Simulation summary

Q: What does r2SCAN+U give for AgCoF6 (P-1)?
A: The theoretical density is 4.45 g/cm³ and the E_compound − E_competing phases is 15 meV atom⁻¹.

Q: What does r2SCAN+rVV10 give for AgY2CuTe4 (No. 156)?
A: The E_form is -1.05 eV per atom.

Task: estimate the PBE result for K2ZnCl4 (potassium tetrachlorozincate) (No. 4).
Answer: E_form -1.70 eV per atom

Q: What does r2SCAN+U+rVV10 give for MnCl (manganese monochloride) (No. 164)?
A: The calculated minimum direct band gap is 1.06 eV.

Task: estimate the r2SCAN result for scheelite-type HfSiO4 (I41/a).
Answer: calculated minimum direct band gap 5.59 eV

Task: estimate the r2SCAN result for Li3DyS3 (P-31m).
Answer: atomic volume 19.1 Å^3/atom

Q: What does PBE give for Ta2VO3 (No. 74)?
A: The maximum local magnetic moment is 0.68 Bohr magnetons, the μ_0M_s is 0.00 T, the Fermi-level spin polarization magnitude is 0.0 % and the energy of the lowest non-ferromagnetic order relative to the ferromagnetic state is -6 meV per magnetic atom.

Task: estimate the r2SCAN+U result for VO2 (vanadium dioxide) (No. 229).
Answer: atomic volume 27.1 Å^3/atom
In experiments on VO2 (P21/c), the volume is 9.84 Å³/atom (diffraction).

Q: What does r2SCAN give for Mn4Cu2CdP4 (No. 25)?
A: The atomic volume is 17.4 Å^3/atom.

Task: estimate the r2SCAN+U+rVV10 result for Na3GdMn2O6 (No. 12).
Answer: atomic volume 11.8 Å^3/atom

Task: estimate the HSE06 result for BiCuS2 (No. 164).
Answer: calculated minimum direct band gap 0.42 eV
As measured, BiCuS2 (Pnma) has a band gap of 1.65 eV (approximate value).

Q: What does r2SCAN+U give for Ni2CrF6 (P42/mnm)?
A: The maximum local magnetic moment is 3.16 Bohr magnetons, the μ_0M_s is 0.00 T and the energy of the lowest non-ferromagnetic order relative to the ferromagnetic state is -22 meV per magnetic atom.

Q: What does r2SCAN give for Na3OsO4 (No. 65)?
A: The maximum local magnetic moment is 0.42 Bohr magnetons, the μ_0M_s is 0.13 T, the Fermi-level spin polarization magnitude is 100 % and the energy of the lowest non-ferromagnetic order relative to the ferromagnetic state is 10 meV per magnetic atom.

Task: estimate the r2SCAN result for NdMnCo3B (No. 191).
Answer: atomic volume 13.4 Å^3/atom

Task: estimate the r2SCAN result for Ca2Be2ZrN4 (No. 14).
Answer: magnetic moment per atom 0.00 Bohr magnetons per atom

Task: estimate the r2SCAN result for SrSiO3 (Pm-3m).
Answer: elastic shear modulus 164 GPa and elastic modulus (E) 397 GPa